crystal; symmetry; system; theory; remark; result; experimental value
Si2H2S3; P-421c, #114; (100)-oriented surface; r2SCAN+rVV10; -; surface energy 0.16 J/m2; -
NiSeO4·H2O; C2/c; -; r2SCAN+U; -; "shear modulus 30 GPa; Young's modulus 76 GPa"; -
Zr3Bi2Te; Cmcm, #63; (010)-oriented surface; RPBE; -; "adsorption energy of H by RPBE -0.89 eV; adsorption energy of OH by RPBE -2.02 eV; adsorption energy of H less that of OH by RPBE 1.13 eV"; -
Ga2Si2O7; C2/m; -; DFT (r2SCAN); -; "hole self-trapping energy 1.322 eV; depth of the self-trapped hole's level 3.18 eV"; -
KAu3Sn3; Pmmn, #59; (001)-oriented surface; the study of adsorption in HSE06+D4 (starting from r2SCAN's structures); -; adsorption energy of H by HSE06+D4 -0.12 eV; -
BaWTeO5F2; P21/c, #14; -; DD-RSH-CAM with spin-orbit coupling; -; calculated band gap 5.87 eV; -
Eu3NbO6; P21/c; -; DFT (r2SCAN); -; formation energy -3.25 eV/atom; -
wurtzite GaN; -; (10-10)-oriented surface; r2SCAN+rVV10; -; "semilocal electron affinity 3.56 eV; semilocal ionisation energy 6.04 eV"; "electron affinity 4.06 eV ((10-10) face, scanning tunnelling spectroscopy in vacuum); GaN (P63mc): ionisation energy 7.5 eV (p-type; sum of electron affinity and band gap)"
CuGaTeS; Cc, #9; -; HSEsol; -; net magnetic moment 0.00 μB/atom; -
alpha-Li3N; -; -; DFT (r2SCAN); -; formation energy -0.45 eV/atom; formation enthalpy -164.4 kJ/mol (298 K)
B33 HfNi; -; -; DFT (r2SCAN); -; formation energy -0.50 eV/atom; formation enthalpy -96.6 kJ/mol (298 K, direct synthesis calorimetry)
Ag2NiF4; P21/c, #14; (100)-oriented surface, slab: large; the study of adsorption in HSE06 (starting from r2SCAN's structures); -; adsorption energy of CO by HSE06 -0.55 eV; -
NaInSi2O6; C2/c; -; DFT (r2SCAN); -; "density 4.14 g/cm³; energy above competing phases -22 meV/atom; cohesive energy 5.60 eV/atom"; density 4.13 g/cm³ (pyroxene, calculated from X-ray cell)
MgZnSi2As4; I-4; Cu on Zn's site; r2SCAN, against HSE06's band edges; -; "defect's acceptor level, above the valence-band top 0.51 eV; defect's deepest level, from the nearer band edge 0.51 eV; peak of the defect's emission 1.19 eV; defect's classical barrier to capture 3.32 eV"; -
Sc2Rh3Ga; P-3m1, #164; (10-14)-oriented surface; RPBE; on (10−14), next to Rh and Sc; energy of CH4's fragments side by side in RPBE -0.13 eV; -
MgPtIn; Pnma, #62; (112)-oriented surface; DFT (r2SCAN); -; surface energy 0.96 J/m2; -
ZnS; P63mc; -; G0W0 from r2SCAN; -; calculated band gap by G0W0 3.72 eV; ZnS (sphalerite, F-43m): band gap 3.6 eV
CuCdAsO4; Cmcm; -; DFT (r2SCAN); -; "shear modulus 34 GPa; Young's modulus 93 GPa"; -
Mg2AlCr3S8; R-3m, #166; -; DFT (r2SCAN); -; "shear modulus 37 GPa; Young's modulus 98 GPa"; -
Ti4AlSi7; Pmm2, #25; -; DFT (r2SCAN); -; "shear modulus 117 GPa; Young's modulus 273 GPa"; -
Ho6HfTa5N12; P-62m, #189; neutral N-site vacancy, N-rich limit; DFT (r2SCAN); -; formation energy 4.01 eV; -
Ni5Si3; P63/mcm; -; DFT (r2SCAN); -; bulk modulus 187 GPa; -
SrCa2Ti2O7; I4/mmm, #139; (110)-oriented surface; DFT (r2SCAN); -; ionization energy 6.12 eV; -
La2(CN2)3; C2/c; -; DD-RSH-CAM with spin-orbit coupling; -; calculated excess of the least direct gap over the band gap by DD-RSH-CAM 0.37 eV; -